{"compound": "Ga3As2Bi(100)", "space_group": "I-4m2, No. 119", "system": "8.5 Å thick", "method": "DFT (r2SCAN)", "ionization energy [eV]": 4.52}
{"compound": "hexagonal gallium(III) phosphide", "system": "Ge-for-Ga substitution (GeGa), 1 of 18 replaced", "experimental value": "GaP (P63mc): band gap = 2.19 eV (nanostructure, film, 10 K, photoluminescence excitation)", "method": "DFT-PBE", "theoretical largest energy gap near the Fermi level [eV]": 0.875, "theoretical energy gap between occupied and unoccupied states [eV]": 0.000}
{"compound": "TaNb5C2N4", "space_group": "P1", "method": "DFT-PBEsol", "density of electronic states g(E) within roughly 0.4 eV on either side of the Fermi level [states/eV per atom]": 0.344}
{"compound": "MoWSe3Te", "system": "two-dimensional crystal", "method": "HSE06@PBE", "remark": "doubtful", "ionization energy [eV]": 4.99}
{"compound": "Ge3As4", "space_group": "P31c, No. 159", "system": "neutral As-site vacancy (VAs) (site 3 of 4), in the germanium-rich limit, using a cell of 28 atoms", "method": "DFT-PBEsol", "formation energy [eV]": 1.06}
{"compound": "wurtzite boron nitride(11-20)", "system": "7.6 Å thick", "method": "SevenNet-0 (machine-learned potential)", "E_surf [J m⁻²]": 2.35}
{"compound": "potassium tantalum oxide", "space_group": "P4/mmm, No. 123", "system": "neutral Ta-site vacancy (VTa), 30-atom supercell at -1% (001) epitaxial strain", "experimental value": "undoped KTaO3 (perovskite, Pm-3m): band gap = 3.5 eV", "method": "DFT (r2SCAN)", "theoretical largest energy gap near the Fermi level [eV]": 2.517, "theoretical energy gap between occupied and unoccupied states [eV]": 0.000}
{"compound": "In2GaAs3", "space_group": "P3m1", "system": "neutral H interstitial, 24-atom cell, from the pure elements", "method": "LAK", "remark": "doubtful: it includes the strain energy of another functional's geometry", "formation energy [eV]": 1.62}
{"compound": "RuGe(110)", "space_group": "Pm-3m, No. 221", "system": "17.2 Å thick", "method": "DFT (r2SCAN)", "vacuum work function [eV]": 4.82}
{"compound": "SnSi2Ge3", "space_group": "Pmn21, No. 31", "method": "DFT-PBE", "remark": "doubtful: the gap is so narrow that the bands may be inverted", "harmonic average of the effective mass of holes over crystal directions [m₀]": 0.045}
{"compound": "CoNiCu", "space_group": "P3m1", "system": "(11-20) surface, 4.9 Å film", "method": "DFT-PBEsol", "vacuum work function [eV]": 4.54}
{"compound": "fcc lanthanum(111)", "space_group": "Fm-3m, No. 225", "system": "11.8 Å thick", "experimental value": "La (P63/mmc): work function = 3.5 eV (photoelectric measurement)", "method": "RPBE", "vacuum work function [eV]": 3.16}
{"compound": "NbW6", "space_group": "C2/m", "method": "PET-OMat-S (machine-learned potential)", "E_form [eV/atom]": -0.03}
{"compound": "dicalcium nitride(11-20)", "space_group": "R-3m, No. 166", "system": "3.6 Å thick", "method": "DFT-PBEsol", "E_surf [J m⁻²]": 0.68}
{"compound": "tungstic oxide", "space_group": "P4/nmm, No. 129", "system": "neutral O-site vacancy (VO) (next to 1 W), 32-atom supercell", "method": "DFT-PBEsol", "largest displacement magnitude among host-lattice atoms [Å]": 0.367}
{"compound": "RuNiSi4", "space_group": "P4/mmm, No. 123", "method": "DFT-PBEsol", "average volume per atom [Å3/atom]": 13.9}
{"compound": "Mg6CuSb", "space_group": "Amm2, No. 38", "system": "Cd-for-Mg substitution (CdMg) (next to 2 Cu and 10 Mg), dopant: Cd, 16.7%", "method": "DFT (r2SCAN)", "a [Å]": 4.870, "b-axis length [Å]": 6.194, "unit cell dimension c [Å]": 10.99, "average of the 12 shortest interatomic distances from the doping site [Å]": 3.098, "atomic volume change ΔΩ/Ω0 [%]": -2.592}
{"compound": "MoCr3O8", "space_group": "Pm, No. 6", "system": "N-for-O substitution (NO) (site 1 of 8), dopant: N, 12.5%", "method": "HSEsol", "cell spin magnetic moment [μB]": 7, "highest spin magnetic moment among all atomic sites [μB]": 2.221}
{"compound": "rocksalt titanium mononitride", "experimental value": "longitudinal speed of sound = 9.4 km/s (Brillouin scattering), transverse speed of sound = 5.72 km/s (Brillouin scattering), Debye temperature = 636 K (B1, calorimetric, computed per mole of metal atoms only, low-temperature specific heat)", "method": "SevenNet-l3i5 (machine-learned potential)", "speed of sound (longitudinal, polycrystalline) [km s⁻¹]": 9.444, "isotropic aggregate VS [km s⁻¹]": 5.119, "Debye temperature from elastic wave velocities [K]": 800.1}
{"compound": "B2 TiRu(110)", "system": "12.9 Å thick", "method": "PET-MAD-S 1.6 (machine-learned potential)", "E_surf [J m⁻²]": 2.78}
{"compound": "GaBN2", "space_group": "R3m, No. 160", "method": "HSE06@PBE", "theoretical direct band gap [eV]": 4.772}
{"compound": "Rh2CoNi2Al5(100)", "space_group": "C2/m, No. 12", "system": "11.7 Å thick", "method": "PW91", "density of electronic states g(E) within roughly 0.2 eV on either side of the Fermi level [states/eV per atom]": 0.469}
{"compound": "SrZrO2", "space_group": "R3m", "system": "(11-20) surface, 7.3 Å film", "method": "DFT (LDA)", "vacuum work function [eV]": 1.88}
{"compound": "Sc3AlInN5", "space_group": "Cmcm, No. 63", "method": "PET-OMat-S (machine-learned potential)", "E_form [eV/atom]": -1.28}
{"compound": "antimony(III) selenide", "system": "two-dimensional crystal", "method": "HSE03", "theoretical band-gap energy [eV]": 1.34}
{"compound": "HfSnMoS6", "system": "two-dimensional crystal", "method": "DFT-PBE", "remark": "doubtful: it includes the strain energy of another functional's geometry", "enthalpy of mixing from the two-dimensional end members HfSn2S6 and HfMo2S6 of the same structure type [meV per atom]": 27.45}
{"compound": "wurtzite zinc(II) oxide(11-20)", "space_group": "P63mc, No. 186", "system": "4.9 Å thick", "experimental value": "ZnO (P63mc): ionisation energy = 7.82 eV (photoemission threshold)", "method": "HSE06@PBE", "ionization energy [eV]": 7.51}
{"compound": "MgB2TiO6", "space_group": "R-3, No. 148", "system": "neutral B-site vacancy (VB), 40-site supercell, all Δμ = 0 relative to the elemental phases", "method": "SCAN", "remark": "doubtful: it includes the strain energy of another functional's geometry", "formation energy [eV]": 10.64}
{"compound": "RhCo", "space_group": "Pmmn", "system": "(100) surface, 7.8 Å film", "method": "optB88-vdW", "net magnetization [Bohr magnetons per atom]": 1.05}
{"compound": "CdI2-type hafnium disulphide", "system": "two-dimensional crystal, 5L", "method": "vdW-DF-cx", "ionization energy [eV]": 6.19}
{"compound": "IrRh2Al3", "space_group": "Cmmm", "system": "neutral C interstitial, 24-atom cell, from the pure elements", "method": "DFT-PBE", "remark": "doubtful: it includes the strain energy of another functional's geometry", "formation energy [eV]": 5.07}
{"compound": "hcp ruthenium metal(0001)", "space_group": "P63/mmc, No. 194", "system": "8.5 Å thick", "method": "DFT-PBEsol", "E_surf [J m⁻²]": 3.05}